First-principles data

Within HSE06@PBE, YNbO₄ (#65) (at 3 GPa) is found to have a calculated smallest direct gap of 4.482 eV. As measured, YNbO4 (C2/c) at ambient pressure has a band gap of 4.1 eV.
ordered Al₀.₅Ga₀.₅Sb (#156) was studied in HSE06@PBE, where its calculated smallest direct gap equals 0.730 eV.
Within DFT (LDA), ordered In₀.₅Ga₀.₅N (#156) (-0.75% (0001) biaxial strain) is found to have a calculated smallest direct gap of 0.439 eV. In the lab, In0.5Ga0.5N (alloy, wurtzite, P63mc) shows a band gap of 1.75 eV (film, 295 K, optical absorption).
Rb4AgCl5 (Immm) was studied in PW91, where its calculated smallest direct gap equals 2.764 eV.
Within B3LYP, Sn₂Si₅Ge₇ (#44) (ordering with Imm2 symmetry, 48% of pairs unlike) is found to have a calculated smallest direct gap of 1.501 eV.
ordered HgS₀.₂₅Se₀.₂₅Te₀.₅ (#156) was studied in PBE0, where its calculated smallest direct gap equals 0.423 eV.
ordered Al₀.₅Ga₀.₅P₀.₂₅Sb₀.₇₅ (#38) (at 1.5 GPa) was studied in HSE06@PBE, where its calculated smallest direct gap equals 0.862 eV.
Within GW (G₀W₀@LDA), K₂NaCl₃ (#164) (+0.75% (0001) biaxial strain) is found to have a calculated smallest direct gap of 7.994 eV.
Within HSE06@PBE, 3C-SiC (#216) (-1% (001) biaxial strain) is found to have a calculated smallest direct gap of 5.743 eV. As measured, unstrained SiC (cubic, F-43m) has a smallest direct gap of 6.0 eV (300 K).
Within LDA (VWN), ordered ZnS₀.₅Se₀.₅ (#156) is found to have a calculated smallest direct gap of 1.145 eV.
Within DFT-PBE, NaGaTe₂ (#140) (remark: doubtful: the gap is so narrow that the bands may be crossed or inverted) is found to have a calculated smallest direct gap of 0.237 eV.
Within HSE06@PBE, Mg2ZnO3 (C2/m) (-2% biaxial strain in the (010) plane) is found to have a calculated smallest direct gap of 5.142 eV.
Within hybrid DFT (HSE06), ordered HgS₀.₈Se₀.₂ (#119) is found to have a calculated smallest direct gap of 0.259 eV.
Within GW (G₀W₀@PBE), LaLuO₃ (#156) (remark: doubtful: the result may have an error that comes from the set-up or the analysis) is found to have a calculated smallest direct gap of 5.452 eV. In the lab, LaLuO3 (perovskite, Pnma) shows an optical gap of 5.6 eV.
Within DFT-PBEsol, PbCdSSe (#160) (at 2 GPa) is found to have a calculated smallest direct gap of 0.844 eV.
Within HSE06@PBE, InGaAlAs3 (Cm) (+1% uniaxial strain along [001], other dimensions held) is found to have a calculated smallest direct gap of 1.195 eV.
La₈O₈STe₃ (#123) (in the unit cell of Lu₈O₈STe₃) was studied in DFT-PBEsol, where its calculated smallest direct gap equals 1.325 eV.
Within r2SCAN+rVV10, ordered KCd₀.₅Hg₀.₅Cl₃ (#123) is found to have a calculated smallest direct gap of 2.201 eV.
2H-WSe2 (P63/mmc) (-1.6% uniaxial strain along [1-100]) was studied in B3PW91, where its calculated smallest direct gap equals 2.700 eV. Experiment gives WSe2 (P63/mmc) a smallest direct gap of 1.69 eV (as the energy of the A exciton, extrapolated to 0 K, by reflectance contrast spectroscopy, on a flake 20 nm thick).
ordered MoS₀.₂₅SeTe₀.₇₅ (#156) was studied in r2SCAN+rVV10 (remark: doubtful: the gap is so narrow that the bands may be crossed or inverted), where its calculated smallest direct gap equals 0.408 eV.
Within r2SCAN0, Ge₄InBi₃Te₁₀ (#6) (remark: doubtful) is found to have a calculated smallest direct gap of 1.766 eV.
SiO₂ (#15) (uniaxial [001] strain of +3%, laterally clamped) was studied in revPBE+D3(BJ), where its calculated smallest direct gap equals 6.045 eV. In experiments on unstrained SiO2 (P42/mnm), the optical gap is 8.75 eV (single crystal, 290 K, optical absorption threshold).
wurtzite CdSe (P63mc) (started as Cmc21) was studied in DFT-PBEsol, where its calculated smallest direct gap equals 0.539 eV. In the lab, it shows a band gap of 1.74 eV (hexagonal).
Ga₂AlN₃ (#156) (ordering with P3m1 symmetry, 17% of pairs unlike) was studied in PBE+D3(BJ), where its calculated smallest direct gap equals 2.402 eV. As measured, Ga2AlN3 (alloy, P63mc) has a band gap of 4.09 eV (film, photoluminescence peak).